DFT-PBE gives polar orthorhombic ZrO2 a lattice parameter along the a axis of 5.324 Å, a length of lattice vector b of 5.102 Å, a c lattice constant of 5.130 Å, a ρ of 5.873 g/cm3, a mean nearest-neighbour distance of 2.077 Å and a minimum interatomic distance of 2.047 Å. Experiment gives it a = 5.26, b = 5.068, c = 5.077 Å (diffraction, on the paper's own axes). Experiment gives ZrO2 (phase not stated) a density of 5.8 g/cm³ (fused material).

DFT-r2SCAN predicts that ordered Sn0.25Ge0.75 (space group P3m1, #156) has a lattice parameter along the a axis of 4.161 Å, a c lattice constant of 6.882 Å, a ρ of 5.417 g/cm3, a mean nearest-neighbour distance of 2.514 Å and a Ge–neighbour distance averaged over the 4 closest atoms of 2.544 Å.

DFT (LDA) predicts that FeNiS4 (space group P2/m, #10) has a lattice parameter along the a axis of 4.446 Å, a length of lattice vector b of 3.387 Å, a c lattice constant of 5.362 Å, a ρ of 4.994 g/cm3, a mean nearest-neighbour distance of 2.184 Å and a lattice parameter β (conventional cell) of 91.33 degrees.

DFT-PBEsol gives CaHfCd6 (space group P4/mmm, #123) a lattice parameter along the a axis of 6.205 Å and a c lattice constant of 4.516 Å.

DFT-PBE gives niccolite (NiAs) a lattice parameter along the a axis of 3.648 Å and a c lattice constant of 5.050 Å. Experimentally, it has a = 3.6, c = 5.01 Å (NiAs type).

DFT-PBE gives CsO3Cl (space group R3m, #160) a lattice parameter along the a axis of 6.483 Å, a ρ of 3.334 g/cm3, a mean nearest-neighbour distance of 1.869 Å and a Cs–neighbour distance averaged over the 9 closest atoms of 3.325 Å. Experimentally, CsO3Cl (R3m) has a = 6.424, c = 8.254 Å and a density of 3.57 g/cm³ (hexagonal, 298 K).

DFT-PBEsol predicts that Au substituting for Ni (site 5 of 5) in Fe3Co4Ni5 (space group Pm) (10% Au) has a lattice parameter along the a axis of 4.968 Å, a length of lattice vector b of 3.524 Å, a c lattice constant of 7.835 Å, a mean dopant–neighbour distance over the 12 closest atoms of 2.550 Å and a relative variation of the volume per atom of 2.876 %.

DFT (LDA) predicts that a (100) film of HfO2 (about 9 Å thick) has a lattice parameter along the a axis of 3.527 Å, a length of lattice vector b of 5.075 Å, a mean nearest-neighbour distance of 2.040 Å and a z_max − z_min of the atomic positions of 7.205 Å.

DFT-PBE predicts that Te substituting for Sb (next to 2 Al, 1 Ga and 1 In) in ordered Al0.25In0.25Ga0.5Sb (space group Pm, #6) (25% Te doping) has a lattice parameter along the a axis of 6.341 Å, a length of lattice vector b of 4.597 Å, a c lattice constant of 9.084 Å, a mean dopant–neighbour distance over the 4 closest atoms of 2.853 Å and a relative variation of the volume per atom of 4.636 %.

DFT-PBEsol predicts that LuYO3 (space group P3m1) has a lattice parameter along the a axis of 3.583 Å and a c lattice constant of 5.716 Å.

DFT-PBEsol gives Sb substituting for Se (site 1 of 4) in a sheet of ordered Hf0.75Ti0.25Se2 (1/24 substitution) a lattice parameter along the a axis of 3.642 Å, a length of lattice vector b of 12.64 Å, a z_max − z_min of the atomic positions of 3.500 Å, a mean dopant–neighbour distance over the 3 closest atoms of 2.884 Å and a relative change in area per atom of -0.482 %.

DFT-PBE gives O substituting for N (next to 1 Al and 3 Ga) in GaAl2N3 (space group P63mc, #186) (4.17% O doping) a lattice parameter along the a axis of 3.163 Å, a c lattice constant of 15.37 Å, a mean dopant–neighbour distance over the 4 closest atoms of 1.998 Å and a relative variation of the volume per atom of 0.809 %.

DFT-PBE predicts that Cu3Au-type HfRh3 has a lattice parameter along the a axis of 3.940 Å. As measured, HfRh3 (Pm-3m) has a = 3.911 Å (Cu3Au type).

DFT-PBE gives rock-salt ScP (space group Fm-3m, #225) a lattice parameter along the a axis of 5.315 Å. In the lab, it shows a = 5.312 Å (diffraction).

DFT-PBE gives ordered ZnS0.25Se0.5Te0.25 (space group P3m1, #156) a lattice parameter along the a axis of 4.078 Å, a c lattice constant of 13.39 Å, a ρ of 4.989 g/cm3, a mean nearest-neighbour distance of 2.459 Å and a minimum interatomic distance of 2.363 Å.

DFT-PBE predicts that TaNb2BiO10 (space group Amm2, #38) has a lattice parameter along the a axis of 7.253 Å, a length of lattice vector b of 7.248 Å and a c lattice constant of 9.640 Å.

DFT-PBE gives ordered ZnSn0.5Si0.5N2 (space group I-4, #82) a lattice parameter along the a axis of 4.637 Å, a c lattice constant of 9.025 Å, a ρ of 5.708 g/cm3, a mean nearest-neighbour distance of 1.884 Å and a Zn–neighbour distance averaged over the 4 closest atoms of 2.073 Å.

DFT-PBE predicts that YScAlN3 (space group C2/m, #12) has a lattice parameter along the a axis of 10.55 Å, a length of lattice vector b of 3.219 Å and a c lattice constant of 9.060 Å.

DFT-PBE gives Al substituting for Ni in RuNi (space group R-3m, #166) (1/16 substitution) a lattice parameter along the a axis of 2.625 Å, a c lattice constant of 12.65 Å, a mean dopant–neighbour distance over the 12 closest atoms of 2.640 Å and a relative variation of the volume per atom of 0.670 %.

PBE+D3(BJ) predicts that Sb4STe5 (space group P-1) has a lattice parameter along the a axis of 4.195 Å, a length of lattice vector b of 7.229 Å, a c lattice constant of 10.21 Å, a ρ of 6.388 g/cm3, a mean nearest-neighbour distance of 2.968 Å and a S–neighbour distance averaged over the 6 closest atoms of 2.960 Å.

rev-vdW-DF2 predicts that Sb substituting for Mo (next to 6 Se) in MoSeTe (space group P-6m2, #187) (1/8 substitution) has a lattice parameter along the a axis of 3.517 Å, a c lattice constant of 13.29 Å, a mean dopant–neighbour distance over the 6 closest atoms of 2.734 Å and a relative variation of the volume per atom of 3.974 %.

DFT-PBEsol predicts that ordered PtGe0.5Si0.5 (space group P4mm, #99) has a lattice parameter along the a axis of 3.464 Å and a c lattice constant of 4.998 Å.

PBE+D3(BJ) gives P substituting for S (site 3 of 7) in Hf2Sn3S7Se3 (space group P3m1) (14.3% P) a lattice parameter along the a axis of 3.676 Å, a c lattice constant of 29.07 Å, a mean dopant–neighbour distance over the 3 closest atoms of 2.612 Å and a relative variation of the volume per atom of -1.495 %.

DFT-PBE gives TiVW2N2 (space group Imm2, #44) a lattice parameter along the a axis of 4.222 Å, a length of lattice vector b of 4.230 Å, a c lattice constant of 7.844 Å, a ρ of 11.72 g/cm3, a mean nearest-neighbour distance of 2.075 Å and a minimum interatomic distance of 2.056 Å.